{"formula": "high-temperature clinoenstatite (magnesium metasilicate)", "sg": "#15", "case": "+2% uniaxial strain along [001]", "xc": "PET-MAD-S 1.6 (machine-learned potential)", "ΔE vs. the undeformed cell [meV atom⁻¹]": 2.531, "uniaxial normal stress (compression negative) [GPa]": 3.836}
{"formula": "trigonal ordered Hf1.5Ti1.5C2", "sg": "#156", "xc": "DFT-r2SCAN", "lattice parameter along the a axis [Å]": 3.187, "c-axis length [Å]": 15.76, "mass density [g/cc]": 8.713, "average distance from each atom to its closest neighbor [Å]": 2.163}
{"formula": "monoclinic CoGe3Ni3Si", "sg": "#6", "case": "+4.5% shear strain between [100] and [010]", "xc": "MACE-MPA-0 (machine-learned potential)", "ΔE vs. the undeformed cell [meV atom⁻¹]": 8.808, "τ [GPa]": 4.755}
{"formula": "Zr5CN4", "sg": "C2/m", "case": "+0.8% biaxial strain in the (100) plane", "xc": "PET-OMat-S (machine-learned potential)", "ΔE vs. the undeformed cell [meV atom⁻¹]": 2.239, "average in-plane stress (tensile positive) [GPa]": 3.571}
{"formula": "cubic AlCu2Ni", "sg": "#216", "case": "at 3 GPa", "xc": "DFT-PBEsol", "remark": "without LO-TO splitting", "top zone-centre optical mode [1/cm]": 325}
{"formula": "trigonal LaY", "sg": "#156", "case": "+2.25% shear strain between [1-100] and [11-20]", "xc": "MACE-MPA-0 (machine-learned potential)", "ΔE vs. the undeformed cell [meV atom⁻¹]": 1.060, "τ [GPa]": 0.431}
{"formula": "trigonal AsGaInSb", "sg": "#156", "case": "-0.8% biaxial strain in the (10-10) plane", "xc": "DFT (LDA)", "average DOS within approximately ±0.2 eV of the Fermi level [states/eV per atom]": 0.103, "ΔE vs. the undeformed cell [meV atom⁻¹]": 1.331, "average in-plane stress (tensile positive) [GPa]": -0.848}
{"formula": "Nb2AlC MAX phase", "sg": "P63/mmc", "xc": "DFT-PBEsol", "remark": "doubtful: it includes the strain energy of another functional's geometry", "ΔEf [eV/atom]": -0.60}
{"formula": "hexagonal AlCu2InO4", "sg": "#187", "case": "at 2 GPa", "xc": "DFT-PBEsol", "cell volume per atom [A^3/atom]": 11.6}
{"formula": "rhombohedral Au7Rb4Sn2", "sg": "#166", "case": "+1.5% biaxial strain in the (11-20) plane", "experimental value": "unstrained Au7Rb4Sn2 (R-3m): a = 6.801, c = 29.09 Å (single crystal, single-crystal X-ray diffraction)", "xc": "DFT-PBE", "c-axis length [Å]": 29.98, "mass density [g/cc]": 7.779, "average distance from each atom to its closest neighbor [Å]": 2.987, "minimum distance from Au to its nearest neighbors [Å]": 2.659, "maximum first-shell Au–neighbour separation r_max [Å]": 2.827, "out-of-plane strain ε⊥ for the (11-20) orientation [%]": -1.701}
{"formula": "hexagonal IrMn6Pd", "sg": "#187", "xc": "MACE-MPA-0 (machine-learned potential)", "lowest q = 0 optical phonon frequency ν_opt (minus sign if imaginary) [1/cm]": 87.51}
{"formula": "tetragonal N2SSeSn", "sg": "#119", "xc": "DFT-PBEsol", "ΔEf [eV/atom]": 0.61}
{"formula": "tetragonal AlAs2Br2V", "sg": "#119", "xc": "DFT-PBE", "remark": "doubtful", "average DOS within approximately ±0.2 eV of the Fermi level [states/eV per atom]": 0.940}
{"formula": "cubic Mg4O8SnZr", "sg": "#216", "xc": "MACE-MPA-0 (machine-learned potential)", "cell volume per atom [A^3/atom]": 11.8}
{"formula": "ilmenite FeO3Ti", "experimental value": "volume 10.53 Å³/atom (diffraction)", "xc": "PET-OMat-S (machine-learned potential)", "cell volume per atom [A^3/atom]": 10.9}
{"formula": "LaPd5", "sg": "P6/mmm", "case": "-3% biaxial strain in the (0001) plane", "experimental value": "unstrained LaPd5 (P6/mmm): volume 17.97 Å³/atom (diffraction)", "xc": "DFT-PBE", "cell volume per atom [A^3/atom]": 18.1}
{"formula": "TaWMo2C4", "sg": "P-6m2", "case": "+3% uniaxial strain along [1-100], other dimensions held", "xc": "DFT-PBEsol", "average DOS within approximately ±0.2 eV of the Fermi level [states/eV per atom]": 0.304, "ΔE vs. the undeformed cell [meV atom⁻¹]": 11.18, "uniaxial normal stress (compression negative) [GPa]": 10.71}
{"formula": "tetragonal BrCl5Cs2Tl2", "sg": "#107", "case": "-3.6% uniaxial strain along [100], other dimensions held", "xc": "HSE06@PBE", "calculated band-gap energy [eV]": 1.07}
{"formula": "antifluorite dirubidium selenide", "xc": "DFT (LDA)", "calculated band-gap energy [eV]": 1.62}
{"formula": "trigonal CaP2Zn2", "sg": "#164", "case": "-3% biaxial strain in the (10-10) plane", "xc": "WC", "calculated band-gap energy [eV]": 0.34}
{"formula": "ilmenite zinc tin trioxide", "xc": "DFT-r2SCAN", "cell volume per atom [A^3/atom]": 11.4}
{"formula": "trigonal ReS3SeSn", "sg": "#156", "xc": "PBE+D3(BJ)", "average DOS within approximately ±0.2 eV of the Fermi level [states/eV per atom]": 0.492}
{"formula": "orthorhombic yttrium(III) fluoride", "sg": "#62", "case": "+4.5% biaxial strain in the (001) plane", "xc": "PET-OMAD-S (machine-learned potential)", "ΔE vs. the undeformed cell [meV atom⁻¹]": 26.79, "average in-plane stress (tensile positive) [GPa]": 7.810}
{"formula": "hexagonal mercury(II) telluride", "sg": "#194", "experimental value": "HgTe (F-43m): formation enthalpy -33.9 kJ/mol (298 K)", "xc": "DFT-PBEsol", "ΔEf [eV/atom]": 0.00}
{"formula": "4H-germanium", "xc": "DFT-r2SCAN", "lowest q = 0 optical phonon frequency ν_opt (minus sign if imaginary) [1/cm]": 51.52}
{"formula": "Na4RuPtSb4", "sg": "C2/m", "xc": "DFT-PBE", "cell volume per atom [A^3/atom]": 25.8}
{"formula": "sudovikovite (platinum(IV) selenide)", "xc": "DFT (LDA)", "remark": "doubtful", "average DOS within approximately ±0.2 eV of the Fermi level [states/eV per atom]": 0.245, "average band velocity magnitude at EF [10⁵ m/s]": 4.506}
{"formula": "ordered Mo0.25W0.75Se2", "case": "nanosheet", "xc": "DFT-PBEsol", "hole effective mass (harmonic mean over directions) [mₑ]": 0.486}
{"formula": "Sc2InGaO6", "sg": "R3", "case": "+3% shear strain between [0001] and [11-20]", "xc": "DFT (LDA)", "remark": "doubtful", "hole effective mass (harmonic mean over directions) [mₑ]": 1.832}
{"formula": "hexagonal Ba3O9Ru2Zr", "sg": "#194", "experimental value": "a = 5.783, c = 14.251 Å (diffraction)", "xc": "DFT-PBEsol", "lattice parameter along the a axis [Å]": 5.759, "c-axis length [Å]": 14.24, "mass density [g/cc]": 6.894, "average distance from each atom to its closest neighbor [Å]": 2.166, "minimum distance from O to its nearest neighbors [Å]": 1.981, "maximum first-shell O–neighbour separation r_max [Å]": 2.075}
{"formula": "cubic Ca6N2SiSn", "sg": "#225", "xc": "DFT-r2SCAN", "cell volume per atom [A^3/atom]": 22.6}
{"formula": "α-beryllium monoxide", "experimental value": "volume 6.90 Å³/atom (diffraction)", "xc": "SevenNet-l3i5+D3(BJ) (machine-learned potential)", "cell volume per atom [A^3/atom]": 6.8}